rock-salt TmTe (Fm-3m), 4f in valence | HSEsol | volume per atom: 31.6 Å³/atom [measured: volume = 31.95 Å³/atom (diffraction)]
Hg2SO4 (P2/c) | vdW-DF2 | volume per atom: 18.6 Å³/atom [measured: volume = 16.59 Å³/atom (295 K, diffraction)]